Task: estimate the PBE+D3 result for sodium trifluoromanganate (space group Pnma).
Answer: lattice constant a 5.778 Å, unit-cell edge length b 8.022 Å and c-axis lattice parameter 5.546 Å
Measurements on it find a = 5.747, b = 8.004, c = 5.548 Å (diffraction, on the paper's own axes).

Q: What does AM05 give for CeAl2 (space group Fd-3m)?
A: The magnetic moment per atom is 0.26 μ_B/atom.

Q: What does B3LYP give for V₄Ag₁₁KO₁₆ (space group Pbca)?
A: The calculated energy band gap is 2.84 eV.

Task: estimate the r2SCANh result for full-Heusler TiCo₂Si.
Answer: spin moment of cobalt 1.31 Bohr magnetons and spin moment of titanium 0.28 Bohr magnetons

Q: What does PBEsol give for chalcopyrite zinc tin diarsenide?
A: The elastic stiffness c33 is 90.9 GPa, the elastic stiffness c44 is 42.9 GPa and the elastic stiffness c66 is 43.0 GPa.

Task: estimate the B3LYP result for KSb (space group P2₁/c).
Answer: calculated energy band gap 1.54 eV
In experiments on KSb (P21/c), the band gap is 0.9 eV.

Q: What does r2SCAN+U with independent particles and G0W0's gap, at 589 nm give for perovskite rubidium trifluoromanganate (space group Pm3̄m) (at the r2SCAN+U geometry)?
A: The refractive index is 1.49 and the refractive index anisotropy (Δn) is 0.000.
As measured, it has a refractive index of 1.459.

Task: estimate the BLYP result for PtCe (space group Cmcm).
Answer: atomic volume 25.6 Å^3/atom
Measurements on it find a volume of 23.78 Å³/atom (diffraction).

Q: What does MACE-MPA-0 (a learned potential that was trained on PBE), at its own relaxed structure and not DFT's give for L21 SnMnCo₂?
A: The atomic volume is 13.4 Å^3/atom.
In experiments on it, the volume is 13.57 Å³/atom (diffraction).

Q: What does LAK give for NaCl-type ytterbium(III) phosphide?
A: The atomic volume is 22.6 Å^3/atom.
Measurements on YbP (Fm-3m) find a volume of 21.39 Å³/atom (diffraction).

Q: What does revTPSS give for rock-salt SrS (space group Fm-3m)?
A: The atomic volume is 27.6 Å^3/atom.
As measured, it has a volume of 27.27 Å³/atom (diffraction).

Task: estimate the r²SCAN result for Ba2YbTaO6 (space group Fm-3m).
Answer: atomic volume 14.8 Å^3/atom
In experiments on it, the volume is 14.77 Å³/atom (diffraction).